Au$_2$AgGa [R$\bar{3}$m, rhombohedral]
functional: MACE-MPA-0 (machine-learned potential)
remark: without LO-TO splitting
highest zone-center phonon: 162 cm⁻¹

cubic boron arsenide
functional: GFN1-xTB (tight binding)
remark: without LO-TO splitting
highest zone-center phonon: 703 cm⁻¹
expt.: highest zone-centre phonon = 697.7 cm⁻¹ (zinc blende, single crystal, Raman spectroscopy)

ZrHfGa6 [P4/mmm]
functional: PET-OMat-S (machine-learned potential)
remark: without LO-TO splitting
highest zone-center phonon: 207 cm⁻¹

Ga$_2$AlB$_2$P$_5$ [R3m, rhombohedral]
functional: PET-OMat-S (machine-learned potential)
remark: without LO-TO splitting
highest zone-center phonon: 747 cm⁻¹

YPt$_2$Sn [Fm$\bar{3}$m, cubic]
functional: DFT-PBEsol
remark: without LO-TO splitting
highest zone-center phonon: 175 cm⁻¹

HfRuCoAl [F-43m]
functional: optB86b-vdW
remark: without LO-TO splitting
highest zone-center phonon: 295 cm⁻¹

Li$_3$GaP$_2$O$_8$ [C2/m, monoclinic]
functional: DFT-PBEsol
remark: without LO-TO splitting
highest zone-center phonon: 1164 cm⁻¹

Ba2AgAuSb2 [Pc], +1% uniaxial strain along [100]
functional: DFT-r2SCAN
remark: without LO-TO splitting
highest zone-center phonon: 157 cm⁻¹

Li$_2$GeN$_2$ [I4/mmm, tetragonal]
functional: PET-OMat-S (machine-learned potential)
remark: without LO-TO splitting
highest zone-center phonon: 919 cm⁻¹

cesium nitrite (CsNO$_2$) [Cm, monoclinic]
functional: DFT-PBEsol
remark: without LO-TO splitting
highest zone-center phonon: 1321 cm⁻¹

ZnHg$_2$Cu$_3$ [P$\bar{3}$m1, trigonal]
functional: DFT-HSE06
remark: without LO-TO splitting
highest zone-center phonon: 163 cm⁻¹

SrNiRuGe$_2$ [I$\bar{4}$m2, tetragonal], +3% biaxial strain parallel to (001)
functional: DFT-HSE06
remark: without LO-TO splitting
highest zone-center phonon: 261 cm⁻¹

LaCu$_2$Ga$_3$ [P6/mmm, hexagonal]
functional: DFT-HSE06
remark: without LO-TO splitting
highest zone-center phonon: 242 cm⁻¹

Sr$_2$AsCl [R$\bar{3}$m, rhombohedral], +2% biaxial strain parallel to (0001)
functional: DFT-PBEsol
remark: without LO-TO splitting
highest zone-center phonon: 157 cm⁻¹

HfRuRhIn [F$\bar{4}$3m, cubic]
functional: DFT-PBEsol
remark: without LO-TO splitting
highest zone-center phonon: 198 cm⁻¹

Cd$_2$GeS$_4$ [I$\bar{4}$, tetragonal], in the Cd$_2$GeSe$_4$ lattice
functional: DFT-r2SCAN
remark: without LO-TO splitting
highest zone-center phonon: 349 cm⁻¹

rhombohedral BTO [R3m, rhombohedral]
functional: DFT-PBEsol
remark: without LO-TO splitting
highest zone-center phonon: 512 cm⁻¹
expt.: highest zone-centre phonon = 522 cm⁻¹ (single crystal, Raman scattering)

LaLuAg$_2$Cu$_2$Zn$_6$ [Imm2, orthorhombic], +1.6% (010) biaxial strain, out-of-plane dimension fixed
functional: DFT-r2SCAN
remark: without LO-TO splitting
highest zone-center phonon: 221 cm⁻¹

Co$_2$Al$_2$PbSi [Imma, orthorhombic], in the Co$_2$Al$_2$SiGe lattice
functional: DFT-r2SCAN
remark: without LO-TO splitting
highest zone-center phonon: 480 cm⁻¹

La2AlCd [P4/mmm], on the lattice of La2InCd
functional: PET-OMat-S (machine-learned potential)
remark: without LO-TO splitting
highest zone-center phonon: 186 cm⁻¹

tungsten dinitride (WN$_2$) [P$\bar{6}$m2, hexagonal], +2.4% biaxial strain parallel to (10$\bar{1}$0)
functional: DFT-PBEsol
remark: without LO-TO splitting
highest zone-center phonon: 969 cm⁻¹

ScZr$_3$ [P4/mmm, tetragonal]
functional: PET-OMat-S (machine-learned potential)
remark: without LO-TO splitting
highest zone-center phonon: 156 cm⁻¹

rock-salt barium telluride, -0.75% biaxial strain parallel to (001)
functional: DFT-r2SCAN
remark: without LO-TO splitting
highest zone-center phonon: 99 cm⁻¹

CuBC4N4 [P-43m]
functional: DFT-HSE06
remark: without LO-TO splitting
highest zone-center phonon: 2369 cm⁻¹

HfSe [P6$_3$/mmc, hexagonal], in the TiSe lattice
functional: DFT-PBEsol
remark: without LO-TO splitting
highest zone-center phonon: 282 cm⁻¹

InGeTe$_2$ [R$\bar{3}$m, rhombohedral], +1.5% biaxial strain parallel to (0001)
functional: DFT-r2SCAN
remark: without LO-TO splitting
highest zone-center phonon: 142 cm⁻¹

Na$_2$GeBr$_2$Cl$_2$ [Cmmm, orthorhombic], uniaxially strained by +2% along [010]
functional: DFT-r2SCAN
remark: without LO-TO splitting
highest zone-center phonon: 210 cm⁻¹

Mg$_3$Y$_2$Zr [P4/mmm, tetragonal]
functional: PET-OMAD-S (machine-learned potential)
remark: without LO-TO splitting
highest zone-center phonon: 239 cm⁻¹

CaH4O2Br2 [C2/m]
functional: DFT-PBEsol
remark: without LO-TO splitting
highest zone-center phonon: 3416 cm⁻¹

RbMgSbI$_6$ [P312, trigonal], at 8 GPa
functional: PET-OMAD-S (machine-learned potential)
remark: without LO-TO splitting
highest zone-center phonon: 289 cm⁻¹

Ta2VC2Si [I4mm]
functional: PET-MAD-S 1.6 (machine-learned potential)
remark: without LO-TO splitting
highest zone-center phonon: 723 cm⁻¹

YInAl2N4 [I-4]
functional: DFT-r2SCAN
remark: without LO-TO splitting
highest zone-center phonon: 692 cm⁻¹